Calculated properties

DFT (PBEsol) gives Ti3Ta5C4 (P3m1) (-1.5% uniaxial strain along [0001], other dimensions held) (remark: doubtful: the average over energy may be far from the value at the Fermi level itself, and can even change the other way) an electronic DOS in a window of about ±0.4 eV centered on the Fermi energy of 0.612 states/eV per atom.
SCAN predicts that Fe4BiP (P4mm) (remark: doubtful: it includes the strain energy of another functional's geometry) has a formation energy per atom of 0.17 eV atom⁻¹.
r2SCAN meta-GGA gives tetragonal CuS (P42/mmc) (+3% uniaxial deformation along [110], cell otherwise fixed) an electronic DOS in a window of about ±0.2 eV centered on the Fermi energy of 0.396 states/eV per atom, an average Fermi velocity of 6.179 10⁵ m/s, an elastic strain energy of 4.074 meV atom⁻¹ and a uniaxial stress (tension positive) of 2.385 GPa.
PBE+U predicts that orthorhombic KMnPdF5 (Imma) has a formation energy per atom of -2.48 eV atom⁻¹.
DFT (PBEsol) predicts that tetragonal TiZrCN (P4/mmm) (+3% uniaxial deformation along [100], cell otherwise fixed) has an electronic DOS in a window of about ±0.2 eV centered on the Fermi energy of 0.331 states/eV per atom, an average Fermi velocity of 6.113 10⁵ m/s, an elastic strain energy of 13.67 meV atom⁻¹ and a uniaxial stress (tension positive) of 12.94 GPa.
DFT (PBE) gives tetragonal Hf3TiCN3 (P4mm) (biaxially strained by -2% in the (110) plane) a calculated energy band gap of 0.00 eV.
DFT (PBEsol) gives trigonal Co3Cu (P-3m1) a calculated energy band gap of 0.00 eV.
DFT-LDA gives rhombohedral Zr2NC (R-3m) an average volume per atom of 12.1 Å^3/atom.
DFT (PBEsol) gives trigonal Ga3PAs2 (P3m1) (P3m1 ordered phase, 17% dissimilar pairs) an average volume per atom of 21.8 Å^3/atom.
LAK gives rock-salt ScAs an average volume per atom of 21.2 Å^3/atom. Measurements on ScAs (Fm-3m) find a volume of 20.39 Å³/atom (diffraction).
AIREBO (force field) gives cubic C (Fd-3m) (biaxially strained by +1% in the (110) plane) a lowest q = 0 optical phonon frequency ν_opt (minus sign if imaginary) of 1567 1/cm.
PET-OMAD-S+D3(BJ) (machine-learned potential) gives NaInW2O8 (P2) a lowest q = 0 optical phonon frequency ν_opt (minus sign if imaginary) of 84.12 1/cm.
DFT (PBEsol) predicts that tetragonal NaGaS2 (I4/mcm) (remark: doubtful) has an average distance from the S site to its 2 nearest neighbors of 2.318 angstrom.
PW91 predicts that orthorhombic CoPtSi2 (Pmn21) (remark: doubtful: it includes the strain energy of another functional's geometry) has a formation energy per atom of -0.57 eV atom⁻¹.
DFT-LDA predicts that TaNbP2 (P4/mmm) (remark: doubtful) has an electronic DOS in a window of about ±0.2 eV centered on the Fermi energy of 0.672 states/eV per atom and an average Fermi velocity of 6.272 10⁵ m/s.
r2SCAN meta-GGA predicts that triclinic Sc8InGaAl2N12 (P-1) (-4.5% equibiaxial strain in (001), other strain components zero) (remark: doubtful) has a mean clamped-ion dielectric constant of 8.348 and an isotropically averaged refractive index n(λ → ∞) of 2.889.
HSE06 hybrid DFT gives rhombohedral Mn2Se3 (R-3c) (at the lattice parameters of Mn2S3) a calculated energy band gap of 0.00 eV.
PET-OMat-S (machine-learned potential) predicts that monoclinic VCuBr2F (P2/m) has a lowest q = 0 optical phonon frequency ν_opt (minus sign if imaginary) of 19.80 1/cm.
DFT (PBE) gives orthorhombic K2MnPI (Ima2) (FM ordering) a formation energy per atom of -0.57 eV atom⁻¹.
SevenNet-l3i5 (machine-learned potential) predicts that monoclinic LaAlNb2O8 (C2) has an average volume per atom of 12.0 Å^3/atom.
MACE-MPA-0 (machine-learned potential) predicts that cubic Pb3SnO (Pm-3m) has a formation energy per atom of -0.37 eV atom⁻¹.
WC predicts that Mg3ZnTe4 (P-43m) (+1% biaxial strain in the (111) plane) has a calculated energy band gap of 1.58 eV.
PW91 gives FePtB (Fmmm) a magnetic moment of 0.82 μB per atom.
DFT (PBEsol) predicts that purple plague (AuAl2) (Fm-3m) ([001] axis strained uniaxially by -1.6%) (remark: without LO-TO splitting) has a highest optical phonon frequency at Γ of 283 1/cm.
RPBE predicts that monoclinic Ni3Cu3Sn2 (Pm) ([001] axis strained uniaxially by -1.5%) has an electronic DOS in a window of about ±0.2 eV centered on the Fermi energy of 0.510 states/eV per atom.
HSE06 hybrid DFT gives zinc-blende ZnS (F-43m) a calculated energy band gap of 3.48 eV. When it is measured, the band gap is 3.68 eV (zincblende, 300 K).
DFT (PBEsol) predicts that orthorhombic Sn2TiTaO6 (Pmm2) has an electronic DOS in a window of about ±0.2 eV centered on the Fermi energy of 0.347 states/eV per atom.
DFT (PBEsol) gives trigonal Al6N5P (P3m1) an average volume per atom of 11.7 Å^3/atom.
PBE+D3 predicts that hexagonal B4N3Sb (P-6m2) has a calculated energy band gap of 0.00 eV.
Stillinger-Weber (force field) gives trigonal HgZnS2 (P3m1) a lowest q = 0 optical phonon frequency ν_opt (minus sign if imaginary) of 74.48 1/cm.
PBE0@PBE predicts that wurtzite GaN (P63mc) has a calculated energy band gap of 3.61 eV. As measured, it has a band gap of 3.4 eV (bulk).
DFT (PBEsol) predicts that monoclinic TaVF (Cm) (+3% equibiaxial strain in (001), other strain components zero) has an electronic DOS in a window of about ±0.2 eV centered on the Fermi energy of 0.709 states/eV per atom, an average Fermi velocity of 3.059 10⁵ m/s, an elastic strain energy of 22.73 meV atom⁻¹ and a mean in-plane normal stress in the tension-positive convention of 8.309 GPa.